Computed values

GGA-PBEsol run on Cd2SeS (P4/mmm) finished: VRH shear modulus G = 36.44 GPa, VRH Young's modulus = 94.70 GPa, E_mix (ref. CdS and CdSe, both Fm-3m) = 18.33 meV/atom, Poisson's ratio from the Hill-averaged bulk and shear moduli = 0.299, longitudinal sound velocity vl (polycrystalline) = 4.392 km s⁻¹, transverse wave speed cT in a polycrystalline solid = 2.351 km s⁻¹
optB88-vdW run on Li3Zn (Fm-3m), As substituting for Zn, 1 in 8 finished: energy of substitution = -2.29 eV
r2SCAN+rVV10 run on GeCrTe3 (R-3), sheet, 2 layers finished: electron affinity (EA) = 4.59 eV
GGA-PBEsol run on beta-Ga2O3(100) slab, 11.9 Å film finished: electron affinity (EA) = 4.82 eV; vs measured: electron affinity 4 eV (single crystal, (100) face, photoemission spectroscopy)